{"compound": "X2-Y₂SiO₅", "space_group": "C2/c", "system": "+1.5% biaxial strain in the (010) plane", "method": "CAM-B3LYP", "theoretical direct gap Eg,dir [eV]": 9.589, "expt.": "unstrained Y2SiO5 (C2/c): optical gap = 6.69 eV (8 K)"}
{"compound": "PbZn₄Te₅", "space_group": "R3̄m", "system": "at 4 GPa", "method": "DFT (PBEsol)", "density of electronic states g(E) within roughly 0.2 eV on either side of the Fermi level [states/eV per atom]": 0.279}
{"compound": "ordered In₀.₅Al₀.₅P₀.₅As₀.₅", "space_group": "P3m1", "system": "+1.5% uniaxial strain along [1-100]", "method": "r²SCAN+D3(BJ)", "remark": "doubtful", "CBM effective mass [mₑ]": 0.37}
{"compound": "VMnCoNi", "space_group": "Pmmm", "method": "DFT (LDA)", "mean atomic volume [Å³ per atom]": 10.4}